Computed values

At the r²SCAN level, the (012) surface plane of lead phosphide PbP [Pmma, orthorhombic] shows a work function of 4.18 eV.
According to r²SCAN, intermetallic Ag4Au3Zn [P4/mmm, tetragonal] has a root-mean-square Fermi velocity of 12.12 10⁵ m/s, a plasma frequency along a of 7.46 eV, a plasma frequency along b of 7.46 eV and a plasma frequency along c of 7.63 eV.
At the r2SCAN, at 0 K, by one route level, B2O6SbSc [R-3, rhombohedral] shows a spontaneous polarisation of 0 μC/cm².
According to r2SCAN+U, CrLiNiO8P2 [Pmma, orthorhombic] has a bulk modulus of 127 GPa.
According to r²SCAN, As12Ga4K3MgMn12Na3Te4 [P-3m1, trigonal] has a formation energy of -0.55 eV per atom.
According to r²SCAN, the (10-14) surface plane of strontium platinum silicide SrPt2Si [R-3m, rhombohedral] has a surface energy of 0.94 J/m².
According to PBEsol, from the Fermi surface, Ge4S5 [P-3m1, trigonal] has a mean plasma frequency of 2.99 eV.
According to r²SCAN, intermetallic PrScPt4 [F-43m, cubic] has a density of 14.39 g/cm³, an energy above competing phases of 124 meV/atom and a states at Fermi level of 0.44 per eV per atom.
According to HSE, Ge2Lu4O12Zr [C2/m, monoclinic] has a theoretical least direct gap of 5.98 eV, a theoretical band gap with spin-orbit coupling of 5.93 eV, a density of 8.38 g/cm³ and an energy above competing phases of 7 meV/atom.
According to r²SCAN, BBe2CuS4(102) surface [I-4, tetragonal] has a surface energy of 0.52 J/m².
At the r²SCAN level, Ge2Mo2N5 [R3m, rhombohedral] shows a theoretical band gap of 0.00 eV.
According to r²SCAN, Al2CrO6 [P42/mnm] (no spin) has a volume of 9.0 Å³ per atom.
At the r²SCAN level, intermetallic Mg2RhPdIn2 [P-4m2, tetragonal] (spin-orbit: if heavy) shows a phonon-limited resistivity at 300 K along the best direction in r2SCAN, with any correction for spin-orbit coupling of 6.66 μΩ cm, a ratio of the highest to the lowest resistivity by direction in r2SCAN, with any correction for spin-orbit coupling of 2.83, a phonon-limited resistivity at 77 K by Ziman's formula in r2SCAN, with any correction for spin-orbit coupling of 1.55 μΩ cm, a rise of the phonon-limited resistivity with temperature at 300 K in r2SCAN, with any correction for spin-orbit coupling of 0.354 % per K, a Drude lifetime of the electrons at 300 K of 16.2 fs and a plasma energy in r2SCAN of 5.96 eV.
According to r2SCAN, quasi-harmonic to first order, rhombohedral Ca3O5Si [R3m, rhombohedral] has a mean linear thermal expansion at 300 K by r2SCAN of 9.3 10⁻⁶/K, a mean linear thermal expansion from 300 to 1000 K by r2SCAN of 10.7 10⁻⁶/K, a mean Grüneisen parameter at 300 K by r2SCAN of 1.28 and a thermal pressure coefficient at 300 K by r2SCAN of 2.91 MPa/K.
According to a learned potential, quasi-harmonic to first order, on a structure that the potential relaxed and DFT didn't, the zinc cobalt manganese nitride Zn2CoMn9N12 [Fmmm, orthorhombic] has a mean linear thermal expansion at 300 K by a learned potential of 11.9 10⁻⁶/K, a mean linear thermal expansion from 300 to 1000 K by a learned potential of 13.8 10⁻⁶/K, a mean Grüneisen parameter at 300 K by a learned potential of 1.90, a thermal pressure coefficient at 300 K by a learned potential of 6.98 MPa/K, a thermal expansion along a at 300 K by a learned potential of 12.4 10⁻⁶/K and a thermal expansion along b at 300 K by a learned potential of 13.2 10⁻⁶/K.
At the r²SCAN level, VRuIr6 [Fm-3m] shows a mean ε2 of the transitions between bands from 800 to 2500 nm of 73.9, a mean absorption of a small sphere in water from 700 to 1350 nm of 2.6 μm² per μm³ and a mean absorption of a small sphere in water from 400 to 700 nm of 6.7 μm² per μm³.
According to AMSET without the carriers' screening of phonons (r2SCAN's bands fitted to HSE06's, with spin-orbit coupling), the thallium nickel oxide Tl2Ni2O7 [C2, monoclinic] has a mobility of electrons at 900 K by AMSET of 1 cm²/(V s), a peak power factor with electrons at 900 K by AMSET of 4.9 μW/(cm K²), a Seebeck coefficient with 10¹⁹ electrons per cm³ at 900 K by AMSET of -546 μV/K, a peak figure of merit with electrons at 900 K for an assumed lattice of 0.39, a mobility of electrons at 900 K by AMSET along the second-best axis of 1 cm²/(V s) and a rate at which polar phonons scatter electrons in the pure crystal at 900 K of 646.4 per ps.
At the phonons alone in PBEsol, at 300 K level, AsHf4Si3Te4 [P-42m, tetragonal] shows a mean free path of electrons at 300 K of 16.6 nm.
According to r²SCAN, the (210) surface of LaLuSc2O6 [Pmc21] has a surface energy of 1.47 J/m².
According to r2SCAN+rVV10, Ba2O6PbSb [R-3, rhombohedral] has a spin polarisation of the current, negative for the minority spin of 0.00 %, a root-mean-square Fermi velocity of 6.54 10⁵ m/s, a lowest plasma frequency of any direction of 2.86 eV, a resistivity times mean free path of 39.9 10⁻¹⁶ Ω m², a resistivity times mean free path, along the best axis of 39.7 10⁻¹⁶ Ω m² and a resistivity times mean free path, along the worst axis of 40.0 10⁻¹⁶ Ω m².
According to HSE, wurtzite OZn (temperature: 300) has a lattice thermal conductivity along c at 300 K by the Boltzmann equation in HSE06 of 58.54 W/(m K). Measurements on OZn (P63mc) find a thermal conductivity of 54 W/(m K) (single crystal, along c, 300 K).
At the r²SCAN level, ZnBeO2 [I-42d] shows a formation energy of -2.26 eV per atom.
According to r2SCANh, SrCaAuSb [P4/nmm] has a theoretical least direct gap of 1.17 eV, a density of 6.51 g/cm³ and an energy above competing phases of 43 meV/atom.
According to r²SCAN, CRe2SiY(112) surface [Cmcm, orthorhombic] has a surface energy of 1.97 J/m².
At the r²SCAN level, the (010) surface plane of cesium cobalt arsenide CsCo4As4 [Cmmm, orthorhombic] (ISPIN = 1) shows a work function of 1.45 eV.
According to harmonic phonons in HSE06 (as a correction to r2SCAN's), the lithium oxide Li2O2 [P42/mnm, tetragonal] (element: Li) has a lowest optical phonon at Γ (negative if imaginary) by HSE06 of 136 cm⁻¹, a highest phonon at Γ without the LO shift by HSE06 of 941 cm⁻¹, a lowest phonon among the waves that double the cell (negative if imaginary) by HSE06 of 97 cm⁻¹, a most imaginary phonon (negative, or 0 if there is none) by HSE06 of 0 cm⁻¹, a top of the phonon spectrum by HSE06 of 946 cm⁻¹ and a mean phonon frequency by HSE06 of 419 cm⁻¹. In experiments on Li2O2 (P63/mmc), the highest zone-centre phonon is 788 cm⁻¹ (powder, Raman).
According to an optimally tuned hybrid (PBE-based), BeLa2O6Si [Fm-3m, cubic] has a tuned share of exact exchange at short range of 27.2 % and a spread of the Wannier function that it's tuned on of 1.34 Å².
At the ensemble Monte Carlo (on r2SCAN's valleys corrected by HSE06) level, the magnesium zinc sulfide MgZnS2 [Pmc21, orthorhombic] shows a mean velocity of electrons over their first 50 nm at 100 kV/cm of 1.66 10⁷ cm/s and a drift velocity of electrons at 100 kV/cm of 1.85 10⁷ cm/s.
According to r²SCAN, PbSbPS [R3m] has a volume of 26.0 Å³ per atom.
At the r²SCAN level, the aluminum chloride AlCl3 [I4132, cubic] shows a magnetic moment of 0.00 μB per atom.
According to r²SCAN, the scandium iridium oxide ScIrO3 [R3c, rhombohedral] has a formation energy of -2.20 eV per atom.
At the r²SCAN level, the holmium iridium boride HoIr3B2 [P6/mmm, hexagonal] shows a density of 15.91 g/cm³, an energy above competing phases of 3 meV/atom and a states at Fermi level of 0.28 per eV per atom.